[r2SCAN] Ni2AlO4 in Fd-3m: V/N = 9.5 A^3/atom
[r²SCAN+rVV10] SnI2O6F2 in P21, #4: V/N = 14.5 A^3/atom; vs measured: volume 14.82 Å³/atom (293 K, diffraction)
[r2SCAN] Zr0.938Co0.062O2 in P21/c, #14, disordered solid solution: V/N = 11.7 A^3/atom
[r2SCAN] GaN0.964As0.036 in P63mc, random alloy: V/N = 11.7 A^3/atom
[r2SCAN] Ge0.5Ti0.5O2 in P42/mnm, random alloy: V/N = 9.9 A^3/atom
[r2SCAN] Cu2ZnSiSeS3 in Pmn21, #31, disordered solid solution: V/N = 18.7 A^3/atom
[r²SCAN+rVV10] PbBi2Po4 in R-3m, #166: V/N = 36.5 A^3/atom
[r²SCAN+rVV10] WS0.75Se1.25 in P63/mmc, random alloy: V/N = 19.8 A^3/atom
[r²SCAN+rVV10] Cd0.629Zn0.371Te in F-43m, random alloy: V/N = 32.0 A^3/atom
[r²SCAN+rVV10] As2Te1.5Se1.5 in C2/m, #12, disordered solid solution: V/N = 27.0 A^3/atom
[r²SCAN+U] spinel Ni3O4: V/N = 9.8 A^3/atom
[r²SCAN+U] ZrVO4 in P2/c: V/N = 10.4 A^3/atom
[r²SCAN+rVV10] Ge0.938Fe0.062Se2 in I-42d, #122, disordered solid solution: V/N = 26.7 A^3/atom
[r²SCAN+rVV10] BaSn2Sb2 (barium tin antimonide) in R-3m, #166: V/N = 39.0 A^3/atom
[r2SCAN] Ti0.25Sc0.75B2 in P6/mmm, #191, disordered solid solution: V/N = 9.6 A^3/atom
[r²SCAN+rVV10] KLiPbO2 (potassium lithium lead oxide) in C2/m, #12: V/N = 17.3 A^3/atom
[r2SCAN] Cu2Zn0.5Mg0.5SiS4 in Pmn21, #31, disordered solid solution: V/N = 18.3 A^3/atom
[r2SCAN] CuMg5O6 (copper magnesium oxide) in C2/m, #12: V/N = 9.3 A^3/atom
[r²SCAN+rVV10] Bi3.571Sb0.429GeTe7 in P-3m1, #164, disordered solid solution: V/N = 33.4 A^3/atom
[r2SCAN] Mg0.75Zn0.25WO4 in P2/c, #13, disordered solid solution: V/N = 10.9 A^3/atom
[r²SCAN+rVV10] Pb0.933Cd0.067S in Fm-3m, #225, disordered solid solution: V/N = 25.8 A^3/atom
[r2SCAN] InTaF6 (indium tantalum fluoride) in Fm-3m, #225: V/N = 25.7 A^3/atom
[r²SCAN+rVV10] TaPNCl7 in P21/c, #14: V/N = 25.2 A^3/atom
[r2SCAN] Ni6Si2B in P-62m: V/N = 10.0 A^3/atom; vs measured: volume 10.38 Å³/atom (diffraction)
[r²SCAN+rVV10] Ge0.867Zn0.133Te in R3m, #160, disordered solid solution: V/N = 27.3 A^3/atom
[r²SCAN+rVV10] Cu2CdGeTe3Se in I-42m, #121, disordered solid solution: V/N = 26.8 A^3/atom
[r2SCAN] SiGe (Ge content 89.1%) in Fd-3m, #227, disordered solid solution: V/N = 22.5 A^3/atom
[r²SCAN+rVV10] Bi1.917V0.083Te3 in R-3m, random alloy: V/N = 34.7 A^3/atom
[r2SCAN] V3Ge0.5As0.5 in Pm-3n, random alloy: V/N = 13.2 A^3/atom
[r2SCAN] Sn0.929Zr0.071O2 in P42/mnm, random alloy: V/N = 12.2 A^3/atom
[r²SCAN+rVV10] ThICl3 in C2/m, #12: V/N = 30.6 A^3/atom
[r²SCAN+rVV10] PbTeSe (Se content 25.7%) in Fm-3m, #225, disordered solid solution: V/N = 32.8 A^3/atom